DFT results

Formula	Space group	System	Method	Remark	Result	experimental value
tetragonal CoPt₂Nb	P4/mmm, no. 123	-	GGA-PBEsol	-	average volume per atom 14.2 Å3/atom	-
triclinic Mo₄TaSe₁₀	P1, no. 1	-	rev-vdW-DF2	-	average volume per atom 20.6 Å3/atom	-
α-titanium aluminum carbide 312	-	-1% (112̄0) biaxial strain	TM	-	average volume per atom 12.4 Å3/atom	-
rhombohedral Rh₆Nb₄Ta₃	R3̄m, no. 166	-	r²SCAN	-	density 12.15 g cm⁻³; average nearest-neighbor distance 2.621 angstrom; a-axis length 5.236 angstrom; c-axis lattice parameter 26.46 angstrom; mean distance d_avg of the 12 nearest atoms from the Rh site 2.782 angstrom	-
trigonal HgCd₅S₅Te	P3m1, no. 156	at 4 GPa	r²SCAN	-	a-axis length 4.160 angstrom; c-axis lattice parameter 20.37 angstrom; density 5.715 g cm⁻³; average nearest-neighbor distance 2.525 angstrom; min. S–1NN distance 2.482 angstrom; longest center-to-vertex distance in the S coordination polyhedron 2.534 angstrom	-
Ni2In-type barium fluoride	-	at 8 GPa	HSE	-	theoretical energy gap 7.86 eV	BaF2 (Fm-3m) at ambient pressure: band gap = 10.5 eV
tetragonal CoCuLuP₂	I4̄m2, no. 119	-	GGA-PBEsol	doubtful	refractive index at a wavelength of 589 nm 2.983	-
triclinic C₈H₆N₂O₂Te₄	P1̄, no. 2	(010) biaxial strain, ε_∥ = +3%, ε_⊥ = 0	HSE06+D3(BJ)	-	theoretical smallest direct gap 0.460 eV	-
rhombohedral Pb₂TiLiO₆	R3, no. 146	+3% [11̄00] uniaxial strain	r²SCAN	-	average volume per atom 12.7 Å3/atom	-
rhombohedral Ga₄N₃P	R3m, no. 160	-	MS0	-	average volume per atom 13.3 Å3/atom	-
orthorhombic HfNa₂Cs₂S₄	C222, no. 21	-	HSE	-	theoretical smallest direct gap 4.136 eV; m_h* (harmonic average over directions) 1.874 m0	-
triclinic C₁₆H₁₀ZnN₄O₂	P1̄, no. 2	+2.4% [100] uniaxial strain	GAM	-	theoretical energy gap 2.55 eV	-